{"compound": "zirconium aluminum niobium carbide ZrAlNb2C3", "space_group": "Cm", "method": "DFT (r2SCAN)", "formation energy from the elements [eV atom⁻¹]": -0.5}
{"compound": "Pd-Ni compound Pd2Ni", "space_group": "I4/mmm", "system": "(001) slab, 16.3 Å slab", "method": "WC", "net spin moment [Bohr magnetons per atom]": 0.5}
{"compound": "Ba-Zn-In compound Ba4Zn2In", "space_group": "R-3m", "system": "(11-20) slab, 8.6 Å slab", "method": "DFT-PBEsol", "density of electronic states g(E) within roughly 0.2 eV on either side of the Fermi level [states/eV per atom]": 0.918}
{"compound": "CaY2ZrAs4", "space_group": "P2/m", "system": "La substituting for Ca, 1 in 4", "method": "MACE-MPA-0 (machine-learned potential)", "substitution energy E_sub [eV]": -0.8}
{"compound": "Ta-Nb-Mo-Mn compound TaNbMoMn", "space_group": "P4mm", "system": "(110) slab, 6.6 Å slab", "method": "r²SCAN+rVV10", "remark": "doubtful", "spin polarization near EF [%]": -27.92}
{"compound": "lead tin sulfide Pb3SnS4", "space_group": "Pm", "system": "Cu substitutional on Sn (Cu_Sn), 1/4 substitution", "method": "hybrid DFT (HSE06)", "remark": "doubtful: it includes the strain energy of another functional's geometry", "substitution energy E_sub [eV]": 0.7}
{"compound": "Sc2GeN", "space_group": "P63/mmc", "method": "DFT (LDA)", "remark": "doubtful: it includes the strain energy of another functional's geometry", "formation energy from the elements [eV atom⁻¹]": -1.7}
{"compound": "calcium yttrium selenide CaYSe2", "space_group": "P4/mmm", "method": "MACE-MPA-0 (machine-learned potential)", "K0 [GPa]": 62}
{"compound": "tin germanide Sn2Ge3", "space_group": "C2/m", "system": "B substitutional on Ge (B_Ge) (site 2 of 3), 1/18 substitution", "method": "DFT-PBEsol", "a-axis lattice constant [Å]": 7.257, "lattice parameter b [Å]": 4.192, "unit-cell edge length c [Å]": 17.64, "average bond length at the dopant site (4 nearest neighbors) [Å]": 2.196, "relative change in volume per atom [%]": -3.393}
{"compound": "Sr2SnO4 (strontium orthostannate)", "space_group": "Cmce", "system": "(110) slab, 7.8 Å slab", "method": "HISS", "calculated Eg [eV]": 4.8, "expt.": "bulk Sr2SnO4 (Cmce): optical gap 4.6 eV (roughly, at an unstated temperature, by optical absorption)"}
{"compound": "powellite (calcium molybdate)", "method": "DFT (r2SCAN)", "atomic volume [Å^3/atom]": 13, "expt.": "volume 12.99 Å³/atom (298 K, diffraction)"}
{"compound": "tetragonal cerium dicarbide(110) surface", "system": "10.5 Å slab", "method": "DFT-PBEsol", "remark": "doubtful: the average over energy may be far from the value at the Fermi level itself, and can even change the other way", "density of electronic states g(E) within roughly 0.2 eV on either side of the Fermi level [states/eV per atom]": 1.764}